* HoGaO3 [Pnma]: DFT-HSE06 (remark: 4f levels left out) calculated least direct gap 5.81 eV
* PrP3O9·5H2O [#2]: DFT-HSE06 (remark: 4f levels left out) calculated least direct gap 7.48 eV
* GaAlI4 [#52]: DFT-HSE06 calculated least direct gap 4.08 eV, density 3.51 g/cm³, energy above competing phases 11 meV/atom
* NaSn3SbTe5 [R3m]: DFT-HSE06 calculated least direct gap 0.36 eV, density 5.86 g/cm³, energy above competing phases 5 meV/atom
* Ag2InGaTe4 [#82]: DFT-HSE06 calculated least direct gap 1.10 eV, density 5.81 g/cm³, energy above competing phases 2 meV/atom [lab value: AgGa0.5In0.5Te2 (alloy, I-42d): band gap 1.16 eV (film, 295 K, optical absorption edge)]
* samarium dititanate [#227]: DFT-HSE06 (remark: 4f levels left out) calculated least direct gap 4.49 eV [lab value: band gap 3.5 eV]
* Ba6ZrO8 [#139]: DFT-HSE06 calculated least direct gap 3.49 eV
* Al2SiS [#122]: DFT-HSE06 calculated least direct gap 2.14 eV, density 2.19 g/cm³, energy above competing phases 72 meV/atom
* HgGa4P4Se [#160]: DFT-HSE06 calculated least direct gap 1.70 eV
* Ba2ZnO2I2 [#12]: HSEsol calculated least direct gap 4.80 eV, density 5.54 g/cm³, energy above competing phases 31 meV/atom
* GeVF5 [#15]: r²SCAN+U calculated least direct gap 1.42 eV
* Ag2CdSiTe4 [I-42m]: r²SCANh calculated least direct gap 1.17 eV, calculated band gap with spin-orbit coupling 0.96 eV, density 5.72 g/cm³, energy above competing phases 4 meV/atom
* GePN3 [#4]: DFT-HSE06 calculated least direct gap 5.52 eV
* Ge3Sb4O12 [#220]: DFT-HSE06 calculated least direct gap 4.82 eV, calculated band gap with spin-orbit coupling 4.77 eV
* YAuO2 [#194]: DFT-HSE06 calculated least direct gap 3.65 eV
* CuMnVO4 [#63]: DFT-r2SCAN calculated least direct gap 1.38 eV